With DFT-HSE06, we obtain for hexagonal SnLiAs in P63mc a calculated VBM–CBM gap of 0.00 eV. With DFT-r2SCAN, we obtain for tetragonal SnScTe in P4/nmm ((001) plane strained biaxially by +0.5%) a calculated VBM–CBM gap of 0.00 eV. Calculations on Cu2CdSiSe4 in Pmn21 with DFT (LDA) yield a calculated VBM–CBM gap of 0.19 eV. Calculations on tetragonal Cu2YMg in P4/mmm with DFT-HSE06 yield a calculated VBM–CBM gap of 0.00 eV. With DSH, we obtain for trigonal AlInSc2N4 in P3m1 (at a pressure of 4 GPa) (remark: doubtful: the cell's symmetry or starting geometry may have kept it from a lower structure) a calculated VBM–CBM gap of 3.15 eV. Measurements on ZnO (wurtzite, P63mc) find a band gap of 3.37 eV. With DFT-HSE06, we obtain for B1 ZnO a calculated VBM–CBM gap of 2.74 eV. Calculations on trigonal Ti2HfSiC4 in P3m1 with DFT-r2SCAN yield a calculated VBM–CBM gap of 0.92 eV. In the lab, N2 (Pa-3) shows an optical gap of 8.5 eV (film, 6 K, VUV absorption). With TM, we obtain for N in Cmcm (-1.5% uniaxial strain along [010]) a calculated VBM–CBM gap of 7.47 eV. Calculations on orthorhombic TiLiNO in Pmmn with DD-PBE0 yield a calculated VBM–CBM gap of 1.86 eV. Calculations on monoclinic Na3ScY2O6 in C2/m (keeping the Y2ScCu3O6 lattice) with DD-r²SCANH yield a calculated VBM–CBM gap of 4.69 eV. With DFT-r2SCAN, we obtain for tetragonal Ga2AlInSb4 in I-4 a calculated VBM–CBM gap of 0.68 eV. Calculations on monoclinic InAlCd4Sr2Si2 in C2 (at a pressure of 0.5 GPa) with OFR2 yield a calculated VBM–CBM gap of 0.00 eV.